Simulation summary

crystal & space group & case & functional & remark & valence band maximum below the vacuum level [eV] & lab value \\
\hline
KF & Fm-3m & (001) surface, 10.8 Å film & DFT (PBE) & - & 6.0 & KF (Fm-3m): ionisation energy 10.44 eV (photoelectric threshold) \\
ferroelectric LiNbO3 & R3c & (11-20) surface, 10.3 Å film & r2SCAN meta-GGA & - & 7.3 & - \\
MgO3Sn2 & Cmc2_1 & atomically thin sheet, 1 layer thick & PBE+D3(BJ) & - & 5.0 & - \\
ordered In0.2Al0.8P0.4As0.6(11-20) slab & R3m & 8.0 Å thick film & DFT (PBEsol) & - & 5.4 & - \\
alpha-quartz BeF2(0001) slab & - & 8.7 Å thick film & DFT (PBE) & - & 8.9 & - \\
NaCl-type SeSn(110) slab & - & 8.4 Å thick film & DFT-LDA & - & 4.8 & SeSn (orthorhombic (GeS-type, Pnma)): ionisation energy 4.92 eV ((100) face, XPS secondary cut-off) \\
NaYAsBr & R3m & (11-20) surface, 16.5 Å film & HSE06@PBE & - & 4.6 & - \\
ordered Hf0.5Zr0.5O2(010) slab & Pmmn & 7.2 Å thick film & HSE06@PBE & - & 7.2 & - \\
YNbO4 & P2/c & (001) surface, 10.5 Å film & DFT (PBE) & - & 7.2 & - \\
TiO2 & - & (110) film, about 13 Å thick & DFT-LDA & - & 7.7 & - \\
CSi5(100) slab & I-4m2 & slab thickness 3.6 Å, H-passivated & PBEsol+D3(BJ) & - & 4.3 & - \\
GeSb2Se2Te2 & - & atomically thin sheet & DFT (PBEsol) & doubtful & 5.1 & - \\
BaSrCuO3 & Imm2 & (010) surface, 8.1 Å film & DFT (PBE) & - & 3.0 & - \\
diamond cubic Si & Fd-3m & (111) surface, 6.3 Å film, hydrogen-capped & DFT (PBEsol) & - & 4.9 & - \\
ordered Ge0.5Si0.5O2(110) slab & I4_1md & 8.6 Å thick film & DFT (PBEsol) & - & 8.5 & - \\
BiSbSeTe2 & R3m & sheet, 3 layers & PBE+D4 & doubtful & 4.9 & - \\
Cd3S2Se(11-20) slab & P3m1 & 6.4 Å thick film & HSE06 hybrid DFT & - & 6.4 & - \\
2H-Si0.5Ge0.5(10-10) slab & - & slab thickness 6.8 Å, H-passivated & HSE06@PBE & - & 4.9 & - \\
AlGaInN3(11-20) slab & P3m1 & 9.9 Å thick film & DFT-LDA & - & 5.6 & - \\
Cs2ZrI6 & Fm-3m & (111) surface, 13.3 Å film & WC & - & 5.6 & - \\
BiS2Sb3Te4(010) slab & Cm & 6.3 Å thick film & DFT (PBE) & doubtful: the cells may differ in a second way, such as a distortion that only some of them made, so their differences needn't come from the stated change & 4.2 & - \\
Sb2Se3 & Pnma & atomically thin sheet, 1 layer thick & PBE0@PBE & - & 5.8 & Sb2Se3 (orthorhombic, Pbnm setting, Pnma): ionisation energy 5.13 eV ((100) face, XPS valence band edge and secondary electron cut-off) \\
BInP2(11-20) slab & R3m & 5.5 Å thick film & DFT (PBEsol) & - & 4.3 & - \\
BP & P6_3/mmc & atomically thin sheet, layer count 2 & r2SCAN+rVV10 & - & 5.3 & - \\